Computed values

WPt2Co (Cmcm)
functional: v2-sregTM
magnetic moment: 0.17 μB/atom

CoAsO4 (C2/m)
functional: mBEEF
remark: doubtful
hole effective mass mh* harmonically averaged over directions: 3.426 m0

Ru-Pt-Ni compound RuPt₄Ni₃ (I4/mmm)
functional: BEEF-vdW
remark: doubtful
V/N: 14.0 Å³/atom

La2Y2Ge2O (I4/mmm)
functional: SevenNet-0 (machine-learned potential)
remark: without LO-TO splitting
ω_max(Γ): 209 1/cm

murdochite-type Mg₆MnO₈
functional: BEEF-vdW
V/N: 10.1 Å³/atom

Sr2CoPO6 (Fm-3m)
functional: DFT-PBEsol
lowest q = 0 optical phonon frequency ν_opt (minus sign if imaginary): 122.1 1/cm

Mg-Zr-Ir-Co compound MgZrIrCo (P4/nmm)
functional: TASK
DOS within ~0.4 eV of EF: 0.435 states/eV per atom
spin polarisation near the Fermi level: -30.60 %
maximum site-projected spin moment: 1.396 μ_B

HfZrMo₂S₄Se₄ (C2/m)
functional: r2SCAN+rVV10
remark: doubtful: it includes the strain energy of another functional's geometry
ΔHf: -1.09 eV atom⁻¹

tungsten aluminum oxide WAlO₄ (Immm), under 20 GPa
functional: DFT (r2SCAN)
calculated electronic band gap: 0.00 eV

NpSbS (P4/nmm)
functional: DFT-PBEsol
remark: without LO-TO splitting
ω_max(Γ): 276 1/cm

Ba2Ru3O8 (C2/m), -1.2% biaxial strain in the (001) plane
functional: DFT (r2SCAN)
DOS within ~0.4 eV of EF: 0.618 states/eV per atom
E_strain: 1.529 meV per atom
mean in-plane stress σ∥ (positive = tensile): -1.194 GPa

Ti-Rh compound TiRh₇ (Fm3̄m), +1% equibiaxial strain in (110)
functional: SevenNet-l3i5 (machine-learned potential)
V/N: 14.5 Å³/atom

palladium indium fluoride PdIn₂F₅ (P4/mmm), (001)-plane biaxial strain: +2%, cell clamped out of plane
functional: DFT (r2SCAN)
remark: doubtful: the k-mesh, or the interpolation on it, may be too coarse
589 nm reflectivity: 3.823 %
n at 589 nm: 1.459
k at 589 nm: 0.145

Zr6GaP2 (P-62m), +3% biaxial strain in the (0001) plane
functional: r2SCAN+D3(BJ)-ATM+SOC
DOS within ~0.2 eV of EF: 0.310 states/eV per atom
E_strain: 26.16 meV per atom
mean in-plane stress σ∥ (positive = tensile): 7.067 GPa

Ge₂Sb₂Te₃S₂ (Cm)
functional: MACE-MPA-0 (machine-learned potential)
V/N: 29.8 Å³/atom

rock-salt zinc(II) selenide, under 4 GPa
functional: MS-PBEl
calculated electronic band gap: 0.00 eV
lab value: ZnSe (phase not stated) at ambient pressure: band gap = 2.82 eV (direct, low temperature)

Zn₃Hg₂STe₄ (R3m)
functional: DFT-PBEsol
stiffness matrix element C44: 16.69 GPa
νH: 0.338
longitudinal wave velocity of the polycrystalline aggregate: 3.279 km/s
transverse acoustic velocity vT in polycrystalline form: 1.623 km/s
Debye temperature from elastic constants: 177.2 K

Ir-Ag-Cu compound Ir₄AgCu (Amm2)
functional: PET-OMat-S (machine-learned potential)
remark: without LO-TO splitting
ω_max(Γ): 211 1/cm

C₄H₆O₂Se₂ (P1̄)
functional: r2SCAN+rVV10
V/N: 11.2 Å³/atom

Sn₄S₃Te (Cmmm), under 8 GPa
functional: WC
calculated electronic band gap: 0.00 eV

NaAlSnPbO₆ (R3)
functional: hybrid DFT (HSE06)
a-axis length: 5.282 angstrom
unit-cell parameter c: 14.50 angstrom
crystallographic density Dx: 6.710 g cm⁻³
mean distance to the closest neighbouring atom: 1.986 angstrom

Pu-Co compound PuCo₂ (Fd3̄m)
functional: PBEsol+SOC
remark: doubtful: the run may have ended in a false, metastable or unconverged electronic or spin state
DOS within ~0.2 eV of EF: 3.187 states/eV per atom
maximum site-projected spin moment: 0.005 μ_B

AlSBr (P21/m)
functional: GW (G0W0 from r2SCAN)
calculated direct gap Eg,dir: 5.638 eV

Cu₃NbS₄ (copper niobium sulfide) (I4̄2m), fixed Cu₃NbSe₄ cell
functional: DFT (r2SCAN)
stiffness matrix element C33: 59.49 GPa
stiffness matrix element C44: 24.74 GPa
νH: 0.233
longitudinal wave velocity of the polycrystalline aggregate: 4.008 km/s
transverse acoustic velocity vT in polycrystalline form: 2.366 km/s
Debye temperature from elastic constants: 279.4 K

Ti-Ir-Ga compound TiIrGa (P6₃/mmc)
functional: DFT-PBEsol
lowest q = 0 optical phonon frequency ν_opt (minus sign if imaginary): 44.47 1/cm

WSbBi (I4/mmm), +0.8% axial strain in the [001] direction
functional: vdW-DF-C09
DOS within ~0.2 eV of EF: 0.447 states/eV per atom

Pt-Fe-Ni compound PtFe₂Ni₅ (Cmmm)
functional: r2SCAN-L
DOS within ~0.2 eV of EF: 0.947 states/eV per atom
spin polarisation near the Fermi level: -66.68 %
maximum site-projected spin moment: 2.966 μ_B

vacancy-ordered double perovskite rubidium hexachloroplatinate(IV)
functional: GW (G0W0 from HSE06)
calculated electronic band gap: 4.80 eV

Pd3TeSe5 (R3), on the lattice of Pt3TeSe5
functional: DFT (LDA)
DOS within ~0.2 eV of EF: 0.413 states/eV per atom

potassium mercury phosphide K₄HgP₂ (R3̄m)
functional: DFT-PBEsol
remark: doubtful
hole effective mass mh* harmonically averaged over directions: 2.245 m0

C₆H₁₀INO₂ (P1̄)
functional: r2SCAN+D3(BJ)
V/N: 9.9 Å³/atom
lab value: volume = 10.57 Å³/atom (293 K, diffraction)

Rb₂LaSbTe₃S (Pm)
functional: rVV10
remark: doubtful
hole effective mass mh* harmonically averaged over directions: 0.762 m0